First-principles data

[DFT-PBE] (11-20)-oriented AlInP2 surface (P3m1, No. 156), 8.0 Å thick film (remark: doubtful: it includes the strain energy of another functional's geometry): surface energy = 0.59 J/m2
[optB86b-vdW] B2 CuSc: calculated band gap = 0.00 eV; vs measured: band gap = 0 eV (CsCl type, a metal, no gap)
[HSE06@PBE] GeSiO4 (P21/c), (001) surface, 9.4 Å film: calculated band gap = 4.49 eV
[DFT-PBE] (010)-oriented BRbSe3 surface (P21/c, No. 14), 18.4 Å thick film: ionization energy = 3.75 eV
[DFT (LDA)] GeO3Ti (R-3, No. 148): calculated smallest direct gap = 1.405 eV
[rSCAN] (001)-oriented NaSi2 surface (P4132, No. 213), 6.4 Å thick film (remark: doubtful: it includes the strain energy of another functional's geometry): surface energy = 0.62 J/m2
[DFT-PBEsol] Mo6PtAl (Pm-3), neutral Pt vacancy, 32-atom cell: mean outward shift of the defect site's first shell of neighbours = -0.053 Å, largest shift of a host atom = 0.054 Å
[hybrid DFT (HSE06)] Bi2S3, 2D form: ionization energy = 6.84 eV
[MACE-MPA-0 (machine-learned potential)] (11-20)-oriented 2H-CuO2Sc surface, 6.4 Å thick film: surface energy = 0.97 J/m2
[DFT-PBEsol] AlInN2 (R3m, No. 160) (remark: doubtful): static permittivity = 11.1
[PBE+D3(BJ)] B2InN3, neutral Vac_N defect in a sheet, 24-atom supercell: net spin moment of the cell = 1 μB, largest spin moment on one atom = 0.732 μB
[DFT-PBEsol] Si3C2Ge (Imm2), (100) surface, 4.7 Å film: work function = 5.20 eV
[PW91] rhombohedral BiFeO3 (R3c), Ge substituting for Fe, 1 in 6 (remark: doubtful: the moment doesn't fit the electron count, so bands are partly filled on this k-mesh): calculated widest gap near the Fermi level = 1.009 eV, calculated gap between filled and empty levels = 0.000 eV
[DFT-PBEsol] (11-20)-oriented AlGaN2 surface (P3m1, No. 156), 7.9 Å thick film: ionization energy = 5.76 eV
[DFT-PBEsol] Pd2Si (Pnma, No. 62), Cd_Pd defect (4-fold site), 1/16 substitution: substitution energy = 2.55 eV
[optB86b-vdW] α-cristobalite SiO2 (P41212), (100) surface, 10.2 Å film: electron affinity = 5.18 eV; vs measured: SiO2 (amorphous): electron affinity = 0.9 eV (300 K, approximate)
[r²SCAN+rVV10] B2O3 (R-3c, No. 167), 2D form, N = 4 layers: mean distance to the nearest neighbour = 1.367 Å, height between the outermost atoms = 8.938 Å, mean spacing of the layers = 2.973 Å
[HSE06@PBE] Mo3SSe5 (Cm, No. 8), 2D form, N = 2 layers: calculated band gap = 1.61 eV
[DFT-PBEsol] FeNi (R-3m, No. 166): net moment = 1.53 μB/atom; vs measured: FeNi (alloy, Fm-3m): saturation moment per atom = 1.64 μB (magnetic induction)
[PET-OMAD-S (machine-learned potential)] AlInSe4Tl2 (I-42m, No. 121): bulk modulus = 30 GPa
[PET-OMat-S (machine-learned potential)] Cu3Au-type Cu3Pd: volume = 12.8 Å³/atom; vs measured: volume = 12.56 Å³/atom (diffraction)
[DFT (LDA)] InAlNSb (R3m), neutral In vacancy, 28-atom cell, from the pure elements (remark: doubtful: it includes the strain energy of another functional's geometry): defect formation energy = 1.34 eV
[DFT-PBEsol] Mg2O5Zn3 (Cm, No. 8): calculated band gap = 1.50 eV; vs measured: Zn0.6Mg0.4O (alloy, wurtzite, P63mc): optical gap = 4.35 eV (film, 298 K, direct-gap plot, excitonic edge, barrier layer, optical transmittance)
[DFT (r2SCAN)] NiNbO4 (P2/c), (001) surface, 7.5 Å film: calculated band gap = 0.41 eV
[RPBE] IrO2 (P42/mnm, No. 136) (remark: doubtful: it includes the strain energy of another functional's geometry): energy of formation = -0.62 eV/atom; vs measured: formation enthalpy = -0.8343 eV/atom (298 K)
[DFT (LDA)] BiCuSeO (P4/nmm), neutral Bi vacancy, 32-atom cell, from the pure elements (remark: doubtful): defect formation energy = 1.72 eV
[DFT-PBE] (0001)-oriented A-Gd2O3 surface, 11.7 Å thick film (remark: doubtful: it includes the strain energy of another functional's geometry): surface energy = 0.63 J/m2
[DFT-PBEsol] (110)-oriented rock-salt ClCs surface, 12.2 Å thick film: ionization energy = 5.51 eV; vs measured: ClCs (Pm-3m): ionisation energy = 7.71 eV (photoelectric threshold)
[PET-OMat-S (machine-learned potential)] Si2TiZr (Pmn21, No. 31): lowest optical phonon at the zone centre (negative if imaginary) = 156.2 cm⁻¹
[DFT-PBEsol] orthorhombic GaLaO3: volume = 11.8 Å³/atom; vs measured: volume = 11.78 Å³/atom (diffraction)
[DFT-PBE] Fe3Re (P63/mmc, No. 194): density of states within about 0.2 eV of the Fermi level = 1.002 states/eV per atom
[MACE-MPA-0 (machine-learned potential)] wurtzite GaN (P63mc), (10-10) surface, 8.3 Å film: surface energy = 1.49 J/m2